[LDA] ordered InSe0.5S0.5 in P-6m2, #187 (remark: without LO-TO splitting): ω_max(Γ) = 282 cm-1
[PBEsol] Ti4C3N in Pm-3m, #221, under uniaxial strain of +1.5% in the [001] direction (remark: without LO-TO splitting): ω_max(Γ) = 610 cm-1
[SevenNet-0 (machine-learned potential)] KNaNb2O6 in R3 (remark: without LO-TO splitting): ω_max(Γ) = 877 cm-1
[SevenNet-0 (machine-learned potential)] Mg2SnSe3 in P-3m1, #164 (remark: without LO-TO splitting): ω_max(Γ) = 273 cm-1
[PET-OMAD-S (machine-learned potential)] In4GaSbAs4 in I-4m2, #119 (remark: without LO-TO splitting): ω_max(Γ) = 232 cm-1
[PBEsol] rock-salt HfN in Fm-3m (remark: without LO-TO splitting): ω_max(Γ) = 511 cm-1
[PBEsol] SiC in P3m1, +1.2% biaxial strain in the (10-10) plane (remark: without LO-TO splitting): ω_max(Γ) = 900 cm-1; vs experimental value: unstrained SiC (3-layer polytype, F-43m): highest zone-centre phonon = 795 cm⁻¹ (Raman)
[MACE-MPA-0 (machine-learned potential)] TiTaN2 in P-6m2, #187 (remark: without LO-TO splitting): ω_max(Γ) = 661 cm-1
[PBEsol] ZnCdGaSc3O8 in R3m, #160 (remark: without LO-TO splitting): ω_max(Γ) = 659 cm-1
[PBEsol] sodium chloride, under uniaxial strain of +1% in the [001] direction (remark: without LO-TO splitting): ω_max(Γ) = 174 cm-1; vs experimental value: NaCl (Fm-3m): highest zone-centre phonon = 164 cm⁻¹ (film, far-infrared transmission)
[MACE-MPA-0 (machine-learned potential)] Sc5InN6 in P2/m, #10 (remark: without LO-TO splitting): ω_max(Γ) = 626 cm-1
[PBEsol] In3Al2As4Sb in Cm, #8 (remark: without LO-TO splitting): ω_max(Γ) = 344 cm-1
[LDA] dhcp Al in P63/mmc, at 6 GPa (remark: without LO-TO splitting): ω_max(Γ) = 369 cm-1
[rev-vdW-DF2] AlBNAs in P3m1, #156 (remark: without LO-TO splitting): ω_max(Γ) = 1068 cm-1
[LDA] CdCl2-type nickel chloride, (0001) plane strained biaxially by -4.5% (remark: without LO-TO splitting): ω_max(Γ) = 282 cm-1
[PET-OMAD-S (machine-learned potential)] Ga in Cmce, -1.5% biaxial strain in the (001) plane (remark: without LO-TO splitting): ω_max(Γ) = 243 cm-1; vs experimental value: unstrained Ga (Cmce): highest zone-centre phonon = 246 cm⁻¹ (Raman scattering)
[MACE-MPA-0+D3(BJ) (machine-learned potential)] ordered In0.5Ga0.5Se in R3m, #160 (remark: without LO-TO splitting): ω_max(Γ) = 258 cm-1
[PET-OMat-S (machine-learned potential)] Zr2NbCN2 in I4mm, #107 (remark: without LO-TO splitting): ω_max(Γ) = 581 cm-1
[PBEsol] CaPbF4 in R-3m, #166, (0001) plane strained biaxially by +1% (remark: without LO-TO splitting): ω_max(Γ) = 322 cm-1
[SCAN] lonsdaleite germanium, (10-10) plane strained biaxially by -2.4% (remark: doubtful: the k-mesh, or the interpolation on it, may be too coarse; without LO-TO splitting): ω_max(Γ) = 314 cm-1; vs experimental value: unstrained Ge (4-layer polytype, P63/mmc): highest zone-centre phonon = 299 cm⁻¹ (powder, Raman)
[SevenNet-0 (machine-learned potential)] RuAl2 in I4/mmm, #139, under uniaxial strain of -1% in the [100] direction (remark: without LO-TO splitting): ω_max(Γ) = 344 cm-1
[PET-OMat-S (machine-learned potential)] NbWV2O8 in P2/m, #10 (remark: doubtful: it relaxed to a cell whose proportions differ from the given one's by over 8%; without LO-TO splitting): ω_max(Γ) = 798 cm-1
[PBE+D3(BJ)] CaGa2As2 in R-3m, #166, under uniaxial strain of +2% in the [11-20] direction (remark: without LO-TO splitting): ω_max(Γ) = 279 cm-1
[PET-OMat-S+D3(BJ) (machine-learned potential)] AuGaGeSe4 in I-4, #82 (remark: without LO-TO splitting): ω_max(Γ) = 274 cm-1
[CHGNet 0.3.0 (machine-learned potential)] ordered HfS0.5Se1.5, two-dimensional crystal, isotropic in-plane strain of +6% (remark: without LO-TO splitting): ω_max(Γ) = 229 cm-1
[rVV10] WMoSTe3 in P3m1, -2% uniaxial strain along [1-100] (remark: without LO-TO splitting): ω_max(Γ) = 364 cm-1
[PET-OMat-S (machine-learned potential)] TaVN2 in P-6m2 (remark: without LO-TO splitting): ω_max(Γ) = 627 cm-1
[GFN1-xTB (tight binding)] wurtzite indium arsenide in P6_3mc, #186, under +1.5% shear between [1-100] and [11-20] (remark: without LO-TO splitting): ω_max(Γ) = 232 cm-1; vs experimental value: InAs (P63mc): highest zone-centre phonon = 217.2 cm⁻¹ (nanostructure, 78 K, Raman scattering)
[PET-OMAD-S (machine-learned potential)] YSc5N6 in P-3m1, #164 (remark: without LO-TO splitting): ω_max(Γ) = 649 cm-1
[PBE] α-cadmium sulfate, (001) plane strained biaxially by -1.5% (remark: without LO-TO splitting): ω_max(Γ) = 1107 cm-1
[PBEsol] strontium lanthanum aluminate in I4mm, #107 (remark: without LO-TO splitting): ω_max(Γ) = 672 cm-1
[LDA] BaMg2Bi2 in P-3m1, #164, under uniaxial strain of -1.2% in the [0001] direction (remark: without LO-TO splitting): ω_max(Γ) = 231 cm-1